First-principles data

When Hg5CdSSe5 (P3m1) is calculated with CAM-B3LYP, the volume per atom is 28.9 Å³/atom.

When L12 GaFe3 (uniaxial strain ∥ [111]: -2.25%) is calculated with WC, the volume per atom is 11.7 Å³/atom. In experiments on unstrained GaFe3 (Pm-3m), the volume is 12.67 Å³/atom (diffraction).